Computed values

Y2Sc2InN5 (I4mm), (110) surface, 7.0 Å film by PBEsol => specific surface energy 1.03 J/m^2
NiAl2 (I4/mmm), Ga substituting for Al, 1 in 18 by PBEsol => mean density of states in a window of roughly ±0.4 eV centred on E_F 0.281 states/eV per atom
GaAu2Li4As (R3m), neutral Au antisite on the Li site (AuLi) (next to 3 As, 4 Au, 3 Ga and 4 Li), 32-atom supercell, elemental reference states by PBE (remark: doubtful: it includes the strain energy of another functional's geometry) => defect formation energy 0.95 eV
L10 PdFe (P4/mmm), neutral Fe vacancy defect (VFe), 32-atom simulation cell, +1.2% equibiaxial strain parallel to (001) by PBE => mean radial displacement of the defect's first coordination shell (positive outward) -0.007 Å, maximum host-atom displacement Δr_max 0.042 Å
delta-GaSe (P63mc), sheet, 2 layers by PBE0@PBE => ionisation energy 6.21 eV [experiment: GaSe (P-6m2): ionisation energy = 5.4 eV (ultraviolet photoemission in ultrahigh vacuum)]
Sr4BiSb (I4mm) by SevenNet-0 (machine-learned potential) => bulk modulus 23 GPa
AlGaO3 (R-3), (0001) face, 8.9 Å thin film by HSE06@PBE => calculated lowest direct bandgap 5.236 eV [experiment: AlGaO3 (alloy, R-3c): band gap = 6.45 eV (film, XPS energy-loss onset)]
gamma''-Ni3Nb, (100) face, 5.4 Å thin film by PBEsol => mean distance to the closest neighbouring atom 2.474 Å, slab thickness between the outermost nuclei 3.618 Å, minimum atomic pair distance r_min 2.449 Å
BiNaSSe (R3m), (11-20) face, 4.1 Å thin film by HSE06@PBE => E_vac − E_CBM 2.59 eV
Ti2ZrN3 (Immm), (010) face, 6.6 Å thin film by r2SCAN => mean density of states in a window of roughly ±0.2 eV centred on E_F 0.411 states/eV per atom
CoNiGeSi (P21), (001) surface, 4.6 Å film by PBEsol => WF 4.62 eV
In2Ga3BAl2P8 (Pm) by PBEsol0 (remark: doubtful: it includes the strain energy of another functional's geometry) => mixing energy relative to InGa2AlP4 and InB2AlP4 in the Amm2 structure 22.62 meV per atom